DFT results

## Al2BP3 in I-4m2
DFT (r2SCAN) results
remark: without LO-TO splitting
ω<sub>max</sub>(Γ): 649 1/cm

## Cu<sub>2</sub>GaBTeSe<sub>3</sub> in P1
hybrid DFT (HSE06) results
highest Γ-point phonon frequency of the simulation cell: 563.2 1/cm
ΔE<sub>mix</sub> vs. I-4 Cu<sub>2</sub>GaBSe<sub>4</sub> and I-4 Cu<sub>2</sub>GaBTe<sub>4</sub>: 15.51 meV per atom

## LiTlZrF6 in P312
DFT (PBEsol) results
static dielectric constant: 9.8

## O1-NiO<sub>2</sub> in P-3m1, +3% shear deformation between [11-20] and [0001]
HSE06+D3 results
lowest zone-center optical phonon frequency (negative if imaginary): 574.4 1/cm

## Hf<sub>2</sub>SnN in R3m
WC results
calculated E<sub>gap</sub>: 0.00 eV

## antiperovskite Lu<sub>3</sub>AlC
DFT (PBEsol) results
DOS near E<sub>F</sub> (about ±0.2 eV): 0.202 states/eV per atom

## Na2AgCl3 in Immm, -2% biaxial strain in the (001) plane
hybrid DFT (HSE06) results
calculated E<sub>gap</sub>: 3.92 eV

## BeZnSe2 in P-4m2, -2% uniaxial strain along [001]
SOGGA results
calculated lowest direct bandgap: 2.427 eV

## Sr<sub>2</sub>ZnSe<sub>2</sub>F<sub>2</sub> in P-4m2, at the lattice parameters of Sr<sub>2</sub>ZnTe<sub>2</sub>F<sub>2</sub>
RS-DDH results
calculated E<sub>gap</sub>: 2.90 eV

## B5N2As3 in R3m, at 3 GPa
DFT (r2SCAN) results
DOS near E<sub>F</sub> (about ±0.2 eV): 0.031 states/eV per atom

## SiH<sub>3</sub>Cl in Cmc2<sub>1</sub>, under an applied pressure of 4 GPa
PBEsol+D3 results
calculated E<sub>gap</sub>: 4.26 eV

## ordered Cd<sub>0.25</sub>Zn<sub>0.75</sub>O in P-4m2
hybrid DFT (HSE06) results
calculated lowest direct bandgap: 1.627 eV
observed: Cd0.25Zn0.75O (alloy, P63mc): band gap = 2.46 eV (film, near-band-edge luminescence)